DFT results

CsPbF3 (cesium lead fluoride) (R3c, rhombohedral) by DFT-r2SCAN -> volume 22 Å³/atom; vs measured: volume = 21.84 Å³/atom (diffraction)
HfPdGe (hafnium palladium germanide) (Pnma, orthorhombic) by r²SCAN+rVV10 -> volume 17 Å³/atom
Rb2CaH4 (rubidium calcium hydride) (I4/mmm, tetragonal) by DFT-r2SCAN -> volume 21 Å³/atom; vs measured: volume = 21.57 Å³/atom (diffraction)
Ir2Sc2B8H (Pm, monoclinic), spin polarization neglected by DFT-r2SCAN -> volume 9 Å³/atom
ε-Cu3Sb (Pmmn, orthorhombic) by DFT-r2SCAN -> volume 15 Å³/atom
Nb4N5 (I4/m) by DFT-r2SCAN -> volume 11 Å³/atom; vs measured: volume = 11.28 Å³/atom (diffraction)
K3Ir4Ge4 (potassium iridium germanide) (I-43m, cubic) by r²SCAN+rVV10 -> volume 21 Å³/atom
Th2Sn intermetallic (I4/mcm, tetragonal) by DFT-PBE -> volume 31 Å³/atom